Simulation summary

crystal, space group, case, method, remark, result, experimental value
BeCdZnTe3(11-20) surface, No. 156, 4.3 Å film, hybrid DFT (HSE06), -, computed direct band gap 3.237 eV, -
Co6Pd2FeNi, Amm2, -, DFT (LDA), doubtful: it includes the strain energy of another functional's geometry, mixing enthalpy with respect to Cmcm Co3PdNi and Cmcm Co3PdFe 0.268 meV/atom, -
herzenbergite (stannous sulfide), -, -, hybrid DFT (HSE06), -, computed maximum gap around the Fermi energy 1.394 eV; computed occupied-unoccupied gap 1.394 eV, "band gap = 1.05 eV (alpha-SnS, orthorhombic Pnma)"
SrRh2Sn2, I4/mmm, "(101) surface, 12.3 Å film", hybrid DFT (HSE06), -, work function 4.16 eV, -